Computed values

HSE06@PBE run on Ruddlesden-Popper Ba2PbO4(0 0 1) surface, 6.6-Å-thick slab (remark: doubtful: the step to a band edge, which was taken from another method's bands, may not hold here) finished: ionisation energy = 4.70 eV
MACE-MPA-0 (machine-learned potential) run on NiAl(11-20) surface (space group #166), 5.5-Å-thick slab finished: surface energy γ = 1.59 J m-2
DFT (LDA) run on rock-salt InN(0 0 1) surface (space group #225), 11.8-Å-thick slab (remark: doubtful: it includes the strain energy of another functional's geometry) finished: surface energy γ = 1.13 J m-2
DFT-PBEsol run on alpha-Nb2C(1 0 0) surface (space group #62), 21.7-Å-thick slab finished: surface energy γ = 3.41 J m-2
DFT-PBEsol run on K2SbNbO6 (space group #25), neutral antimony vacancy (VSb), 40-atom simulation cell, with respect to the elemental phases finished: energy of formation = 11.78 eV
DFT-PBE run on Ni2GeSi(0 1 0) surface (space group #26), 11.5-Å-thick slab finished: E_vac − E_F = 4.33 eV
DFT-PBE run on CuPt-ordered Ga2PAs (space group R3m), neutral Ga-on-P antisite, 28-atom cell finished: calculated largest gap near E_F = 0.737 eV, calculated energy of the lowest unoccupied state relative to the highest occupied state = 0.000 eV; vs observed: undoped Ga2PAs (alloy, F-43m): band gap = 2.0 eV (300 K)
HSE06@PBE run on Al8Te4SeS3, two-dimensional (2D) nanosheet finished: calculated energy gap = 1.93 eV
DFT (r2SCAN) run on rutile MoO2(0 0 1) surface, 5.4-Å-thick slab (remark: doubtful: it includes the strain energy of another functional's geometry) finished: surface energy γ = 1.36 J m-2
DFT (LDA) run on GeSi13 (space group #160), neutral silicon vacancy (VSi) (site 6 of 13), 42-atom host supercell (remark: doubtful) finished: calculated energy of the lowest unoccupied state relative to the highest occupied state = 0.000 eV
DFT-PBE run on NbMoAlC (space group P-6m2), neutral Mo vacancy, 32-atom cell finished: mean outward relaxation of the nearest neighbours around the defect = -0.052 angstrom, maximum host-atom displacement Δr_max = 0.080 angstrom
DFT (r2SCAN) run on CoAgCu (space group #156) (remark: not the ground state; doubtful: it includes the strain energy of another functional's geometry) finished: formation energy = 0.29 eV per atom
WC run on corundum-type In2O3 (space group R-3c), (0001) surface, 4.8 Å film (remark: doubtful: it includes the strain energy of another functional's geometry) finished: surface energy γ = 1.23 J m-2
PET-MAD-S 1.6 (machine-learned potential) run on WMo3 (space group #71) finished: formation energy = 0.00 eV per atom
DFT (r2SCAN) run on body-centered cubic Ta finished: near-Fermi-level density of states (DOS, window half-width ≈ 0.4 eV) = 1.211 states/eV per atom, Drude ħω_p (rms average over x, y and z) = 9.115 eV, ρ × λ (directional average) = 4.214 10⁻¹⁶ Ω m²; vs observed: plasma energy = 6.2 eV
DFT-PBE run on KZnP (space group #194), biaxially strained by -1% in the (0001) plane finished: calculated largest gap near E_F = 0.845 eV, calculated energy of the lowest unoccupied state relative to the highest occupied state = 0.845 eV
DFT (LDA) run on Sr2HfRuO6 (space group #87), nitrogen-for-oxygen substitution (NO) (4-fold site), x_N = 16.7% finished: near-Fermi-level density of states (DOS, window half-width ≈ 0.4 eV) = 0.500 states/eV per atom, DOS spin polarization near E_F = 0.85 %, net magnetic moment of the simulation cell (spin only) = 0.153 Bohr magnetons, maximum atom-resolved spin moment = 0.058 Bohr magnetons
rSCAN run on MoSi2C3 (space group #156), antimony-for-silicon substitution (SbSi) (site 1 of 2), x_Sb = 12.5% finished: near-Fermi-level density of states (DOS, window half-width ≈ 0.4 eV) = 0.358 states/eV per atom
DFT-PBEsol run on γ-Y2Si2O7(0 1 0) surface, 16.2-Å-thick slab finished: surface energy γ = 1.09 J m-2
HSE06@PBE run on InAl3N4(0 1 0) surface (space group #8), 8.0-Å-thick slab finished: calculated direct band gap = 2.828 eV
hybrid DFT (HSE06) run on Hg2SeTe(11-20) surface (space group #156), 6.7-Å-thick slab finished: calculated direct band gap = 1.749 eV
DFT (LDA) run on Ge4Se3Te (space group Cmc21), sheet, 2 layers (remark: doubtful) finished: ionisation energy = 4.59 eV
DFT (r2SCAN) run on TaAl12 (space group Im-3), (001) surface, 7.7 Å film finished: near-Fermi-level density of states (DOS, window half-width ≈ 0.2 eV) = 0.379 states/eV per atom
PW91 run on LaYV2O8 (space group #119) finished: volume per atom = 14.5 Å³ per atom
DFT-PBEsol run on gamma-TiCu(1 0 1) surface, 11.1-Å-thick slab finished: E_vac − E_F = 4.39 eV
DFT (r2SCAN) run on ZnSnO3(0 0 1) surface (space group #12), 5.9-Å-thick slab finished: ionisation energy = 7.85 eV
MACE-MPA-0 (machine-learned potential) run on NbNiAl2 (space group #119) finished: frequency of the lowest Γ-point optical mode (negative values denote imaginary frequencies) = 123.1 cm⁻¹
hybrid DFT (HSE06) run on Mg3ZnO4(0 1 0) surface (space group #12), 7.5-Å-thick slab finished: CBM depth below vacuum = 2.78 eV
DFT-PBE run on SnSi5C2 (space group #111) finished: volume per atom = 16.1 Å³ per atom
PET-MAD-S 1.6 (machine-learned potential) run on PbSnSTe (space group #160) finished: formation energy = -0.45 eV per atom
DFT-PBEsol run on Y3LuAl2O9 (space group #157) finished: volume per atom = 12.4 Å³ per atom
WC run on Zr2TiPtSi4 (space group #6), zinc-for-silicon substitution (ZnSi) (next to 2 Si, 2 Ti and 3 Zr), x_Zn = 25% finished: near-Fermi-level density of states (DOS, window half-width ≈ 0.4 eV) = 0.474 states/eV per atom